formula, space group, functional, remark, result, lab value
CoC4, Pmmm, r²SCAN+rVV10, -, max. atomic moment 1.49 μ_B; magnetisation μ0M 0.00 T; absolute spin polarisation at the Fermi level 0.00 %; FM stabilisation energy against the most favourable competing order -99 meV per magnetic atom, -
Hf4Fe7Co, P-3m1, DFT-r2SCAN, -, max. atomic moment 2.61 μ_B; magnetisation μ0M 0.98 T; absolute spin polarisation at the Fermi level 19 %; FM stabilisation energy against the most favourable competing order 69 meV per magnetic atom, -
Sr2Ni2CoFeN4, P-1, DFT-r2SCAN, -, max. atomic moment 1.99 μ_B; magnetisation μ0M 0.00 T; absolute spin polarisation at the Fermi level 0.00 %; FM stabilisation energy against the most favourable competing order -54.7 meV per magnetic atom, -
CmOI, Pmmn, r²SCAN+rVV10, -, max. atomic moment 6.34 μ_B; magnetisation μ0M 0.00 T; FM stabilisation energy against the most favourable competing order -26 meV per magnetic atom, -
TiTcO4, I41md, r²SCAN+U, -, max. atomic moment 1.59 μ_B; magnetisation μ0M 0.00 T; FM stabilisation energy against the most favourable competing order -99 meV per magnetic atom, -
Pb2MgIrO6, C2/m, DFT-r2SCAN, -, max. atomic moment 0.92 μ_B; magnetisation μ0M 0.00 T; FM stabilisation energy against the most favourable competing order -113 meV per magnetic atom, -
NbFe2, P6_3/mmc, r²SCAN+rVV10, -, max. atomic moment 2.51 μ_B; magnetisation μ0M 1.25 T; absolute spin polarisation at the Fermi level 32 %; FM stabilisation energy against the most favourable competing order 4 meV per magnetic atom, -
Ba6Si, P2_1/m, DFT-r2SCAN, -, max. atomic moment 0.09 μ_B; magnetisation μ0M 0.00 T; absolute spin polarisation at the Fermi level 0.00 %; FM stabilisation energy against the most favourable competing order -21 meV per magnetic atom, -
NaFe21O32, C2, r²SCAN+U, -, max. atomic moment 3.98 μ_B; magnetisation μ0M 0.49 T; FM stabilisation energy against the most favourable competing order -270 meV per magnetic atom, -
Y3Co13Al2, Cmmm, DFT-r2SCAN, -, max. atomic moment 1.92 μ_B; magnetisation μ0M 0.00 T; absolute spin polarisation at the Fermi level 0.00 %; FM stabilisation energy against the most favourable competing order -14 meV per magnetic atom, -
ThMn2GaSi, I4mm, DFT-r2SCAN, -, max. atomic moment 3.56 μ_B; magnetisation μ0M 0.00 T; absolute spin polarisation at the Fermi level 0.00 %; FM stabilisation energy against the most favourable competing order -86 meV per magnetic atom, -
Fe2Re4O16(S2)·12H2O, P-1, r²SCAN+rVV10, -, max. atomic moment 3.79 μ_B; magnetisation μ0M 0.00 T; FM stabilisation energy against the most favourable competing order -77.9 meV per magnetic atom, -
Ba2SnMo2N4, P2_1, DFT-r2SCAN, the magnetic order is undecided, max. atomic moment 0.06 μ_B; magnetisation μ0M 0.00 T; absolute spin polarisation at the Fermi level 3 %; FM stabilisation energy against the most favourable competing order 2 meV per magnetic atom, -
Sc3O4, Fd-3m, DFT-r2SCAN, the magnetic order is undecided, max. atomic moment 0.09 μ_B; magnetisation μ0M 0.06 T; absolute spin polarisation at the Fermi level 24 %; FM stabilisation energy against the most favourable competing order 2 meV per magnetic atom, -
Fe2O(PO4), C2/c, r²SCAN+U, -, max. atomic moment 3.93 μ_B; magnetisation μ0M 0.00 T; FM stabilisation energy against the most favourable competing order -57 meV per magnetic atom, "Fe2O(PO4) (Pnma): ordered moment 4.22 μB (for Fe, the larger of two iron sites, at 12.1 K)"
Sr4ZnFeN4, C2/m, DFT-r2SCAN, -, max. atomic moment 2.40 μ_B; magnetisation μ0M 0.00 T; FM stabilisation energy against the most favourable competing order -126.8 meV per magnetic atom, -
NiGaTe2, P3m1, r²SCAN+rVV10, -, max. atomic moment 1.07 μ_B; magnetisation μ0M 0.00 T; absolute spin polarisation at the Fermi level 0.00 %; FM stabilisation energy against the most favourable competing order -111 meV per magnetic atom, -
Fe3O4, P2_1/m, r²SCAN+U, -, max. atomic moment 3.96 μ_B; magnetisation μ0M 0.00 T; FM stabilisation energy against the most favourable competing order -171 meV per magnetic atom, "Fe3O4 (Fd-3m): ordered moment 3.82 μB (single crystal, for Fe, 298 K, A (tetrahedral) site, 1.2% Ti, room temperature uncertain); Fe3O4 (spinel, Fd-3m): saturation magnetisation 0.599 T (300 K)"
ScNbFe3Ge, P63mc, DFT-r2SCAN, the magnetic order is undecided, max. atomic moment 2.39 μ_B; magnetisation μ0M 0.00 T; absolute spin polarisation at the Fermi level 0.00 %, -
Sc2VTe5, C2/m, HSE06+D3, -, max. atomic moment 2.52 μ_B; magnetisation μ0M 0.00 T, -
Y10NiAl3, P6_3/mmc, DFT-r2SCAN, the magnetic order is undecided, max. atomic moment 0.15 μ_B; magnetisation μ0M 0.07 T; absolute spin polarisation at the Fermi level 9 %, -
Ti2GeO2, Immm, DFT-r2SCAN, the magnetic order is undecided, max. atomic moment 0.08 μ_B; magnetisation μ0M 0.01 T; absolute spin polarisation at the Fermi level 2 %; FM stabilisation energy against the most favourable competing order 1 meV per magnetic atom, -
NaGaCr2O4, R3m, r²SCAN+U, the magnetic order is undecided, max. atomic moment 2.53 μ_B; magnetisation μ0M 0.00 T; absolute spin polarisation at the Fermi level 41 %; FM stabilisation energy against the most favourable competing order -24 meV per magnetic atom, -
orthorhombic CaVO3, -, r²SCAN+U, -, max. atomic moment 0.76 μ_B; magnetisation μ0M 0.00 T; FM stabilisation energy against the most favourable competing order -27 meV per magnetic atom, -